DFT-PBE run on Ni2Zn3Si (space group Fd-3m), at 9 GPa finished: lattice constant a = 10.53 angstrom, mass density = 7.783 g/cc, average nearest-neighbor distance ⟨dNN⟩ = 2.372 angstrom, min. Zn–1NN distance = 2.445 angstrom, longest Zn–neighbour distance in the first coordination sphere = 2.799 angstrom, volumetric change = -5.725 %; vs experiment: Ni2Zn3Si (eta (unfilled Ti2Ni type), Fd-3m) at ambient pressure: a = 10.718 Å
DFT-r2SCAN run on Al4RhRu3 (space group Im-3m, No. 229) finished: lattice constant a = 5.961 angstrom, mass density = 8.062 g/cc, average nearest-neighbor distance ⟨dNN⟩ = 2.581 angstrom
DFT-PBEsol run on Ti6HfC2N5 (space group R3m, No. 160) finished: lattice constant a = 3.027 angstrom, cell parameter along the c axis = 51.81 angstrom, mass density = 6.783 g/cc, average nearest-neighbor distance ⟨dNN⟩ = 2.124 angstrom, min. Hf–1NN distance = 2.191 angstrom, longest Hf–neighbour distance in the first coordination sphere = 2.202 angstrom
DFT-PBEsol run on NbTiGe2Si2 (space group F222, No. 22), +2% [010] uniaxial strain finished: lattice constant a = 4.879 angstrom, cell length b = 8.598 angstrom, cell parameter along the c axis = 8.653 angstrom, mass density = 6.262 g/cc, average nearest-neighbor distance ⟨dNN⟩ = 2.569 angstrom, min. Ge–1NN distance = 2.553 angstrom
DFT-PBE run on Pt6CaSrO8 (space group Pm-3, No. 200) finished: lattice constant a = 5.886 angstrom, mass density = 11.61 g/cc, average nearest-neighbor distance ⟨dNN⟩ = 2.140 angstrom
DFT-PBEsol run on Al2In4P5Sb (space group Pm, No. 6) finished: lattice constant a = 7.172 angstrom, cell length b = 4.124 angstrom, cell parameter along the c axis = 10.10 angstrom, mass density = 4.389 g/cc, average nearest-neighbor distance ⟨dNN⟩ = 2.468 angstrom, lattice angle β of the conventional cell = 90.14 degrees
DFT-PBE run on Ru4GeSi3 (space group R3, No. 146) finished: lattice constant a = 6.724 angstrom, cell parameter along the c axis = 8.348 angstrom, mass density = 8.551 g/cc, average nearest-neighbor distance ⟨dNN⟩ = 2.411 angstrom
DFT-PBE run on PbGe (space group F-43m, No. 216) finished: lattice constant a = 6.429 angstrom, mass density = 6.995 g/cc, average nearest-neighbor distance ⟨dNN⟩ = 2.784 angstrom, min. Pb–1NN distance = 2.784 angstrom, longest Pb–neighbour distance in the first coordination sphere = 2.784 angstrom
DFT-PBE run on AlAg (space group P-6m2, No. 187), +2.4% [0001] uniaxial strain finished: lattice constant a = 2.958 angstrom, cell parameter along the c axis = 4.514 angstrom, mass density = 6.547 g/cc, average nearest-neighbor distance ⟨dNN⟩ = 2.830 angstrom, min. Ag–1NN distance = 2.830 angstrom, longest Ag–neighbour distance in the first coordination sphere = 2.958 angstrom
DFT-PBE run on VTiO4 (space group Pc, No. 7), biaxial ε∥ = +0.75%, (001) plane finished: lattice constant a = 5.534 angstrom, cell length b = 4.645 angstrom, cell parameter along the c axis = 5.441 angstrom, mass density = 4.272 g/cc, average nearest-neighbor distance ⟨dNN⟩ = 1.851 angstrom, min. V–1NN distance = 1.840 angstrom
PBE+D3(BJ) run on PtZrSe4 (space group P2/m, No. 10), 6 GPa finished: lattice constant a = 5.584 angstrom, cell length b = 3.691 angstrom, cell parameter along the c axis = 5.771 angstrom, mass density = 8.422 g/cc, average nearest-neighbor distance ⟨dNN⟩ = 2.572 angstrom, min. Se–1NN distance = 2.518 angstrom
DFT-PBE run on Ca2ZrTiO6 (space group I4/m) finished: lattice constant a = 5.553 angstrom, cell parameter along the c axis = 8.048 angstrom, mass density = 4.219 g/cc, average nearest-neighbor distance ⟨dNN⟩ = 2.078 angstrom
DFT-PBEsol run on P, two-dimensional structure finished: lattice constant a = 3.284 angstrom, cell length b = 4.430 angstrom, average nearest-neighbor distance ⟨dNN⟩ = 2.214 angstrom, vertical distance between the top and bottom atoms = 2.116 angstrom
DFT-PBEsol run on Zr2HfMg (space group Pmm2, No. 25), 2 GPa finished: lattice constant a = 3.041 angstrom, cell length b = 5.138 angstrom, cell parameter along the c axis = 5.469 angstrom, mass density = 7.487 g/cc, average nearest-neighbor distance ⟨dNN⟩ = 3.041 angstrom, min. Zr–1NN distance = 3.041 angstrom
DFT-PBE run on HfSnSiO6 (space group P2, No. 3), biaxial ε∥ = -1%, (001) plane finished: lattice constant a = 5.578 angstrom, cell length b = 6.292 angstrom, cell parameter along the c axis = 5.786 angstrom, mass density = 3.844 g/cc, average nearest-neighbor distance ⟨dNN⟩ = 1.768 angstrom, min. Hf–1NN distance = 1.937 angstrom
PBE+D3(BJ) run on GaB7N4P4 (space group Pmm2, No. 25), 3 GPa finished: lattice constant a = 5.868 angstrom, cell length b = 6.134 angstrom, cell parameter along the c axis = 5.102 angstrom, mass density = 2.942 g/cc, average nearest-neighbor distance ⟨dNN⟩ = 1.591 angstrom, min. B–1NN distance = 1.437 angstrom
r2SCAN+D3(BJ) run on PtTaS4 (space group P2/m, No. 10), 0.5 GPa finished: lattice constant a = 5.602 angstrom, cell length b = 3.503 angstrom, cell parameter along the c axis = 5.990 angstrom, mass density = 7.124 g/cc, average nearest-neighbor distance ⟨dNN⟩ = 2.420 angstrom, min. Pt–1NN distance = 2.416 angstrom
rev-vdW-DF2 run on TiSnS2Se2 (space group P3m1) finished: lattice constant a = 3.630 angstrom, cell parameter along the c axis = 11.88 angstrom, mass density = 4.762 g/cc, average nearest-neighbor distance ⟨dNN⟩ = 2.559 angstrom
DFT (LDA) run on rock-salt InN (space group Fm-3m, No. 225) finished: lattice constant a = 4.613 angstrom, mass density = 8.719 g/cc, average nearest-neighbor distance ⟨dNN⟩ = 2.306 angstrom; vs experiment: InN (P63mc): density 6.88 g/cm³
DFT-PBE run on IrCo4Al7 (space group Pmmm) finished: lattice constant a = 4.169 angstrom, cell length b = 5.289 angstrom, cell parameter along the c axis = 8.130 angstrom, mass density = 5.715 g/cc, average nearest-neighbor distance ⟨dNN⟩ = 2.427 angstrom, min. Co–1NN distance = 2.401 angstrom
DFT-PBEsol run on Ge7C (space group C2/m) finished: lattice constant a = 12.55 angstrom, cell length b = 7.642 angstrom, cell parameter along the c axis = 9.059 angstrom, mass density = 5.442 g/cc, average nearest-neighbor distance ⟨dNN⟩ = 2.180 angstrom, lattice angle β of the conventional cell = 133.0 degrees
DFT-r2SCAN run on In5PAs4 (space group Cm, No. 8), biaxial ε∥ = -4.5%, (001) plane finished: lattice constant a = 13.59 angstrom, cell length b = 4.100 angstrom, cell parameter along the c axis = 10.61 angstrom, mass density = 5.663 g/cc, average nearest-neighbor distance ⟨dNN⟩ = 2.562 angstrom, min. As–1NN distance = 2.583 angstrom
DFT-PBE run on Ba3GeO5 (space group I4/mcm, No. 140), biaxial ε∥ = +1%, (001) plane finished: lattice constant a = 7.484 angstrom, cell parameter along the c axis = 11.64 angstrom, mass density = 5.755 g/cc, average nearest-neighbor distance ⟨dNN⟩ = 2.208 angstrom, min. Ba–1NN distance = 2.654 angstrom, longest Ba–neighbour distance in the first coordination sphere = 3.113 angstrom; vs experiment: unstrained Ba3GeO5 (tetragonal): density 5.79 g/cm³
DFT-PBEsol run on TiS (space group P-6m2, No. 187), -1% [0001] uniaxial strain finished: lattice constant a = 3.231 angstrom, cell parameter along the c axis = 3.154 angstrom, mass density = 4.654 g/cc, average nearest-neighbor distance ⟨dNN⟩ = 2.443 angstrom, min. S–1NN distance = 2.443 angstrom, longest S–neighbour distance in the first coordination sphere = 2.443 angstrom; vs experiment: unstrained TiS (P-6m2): a = 3.287, c = 3.21 Å (powder); unstrained TiS (P63/mmc): density 4.46 g/cm³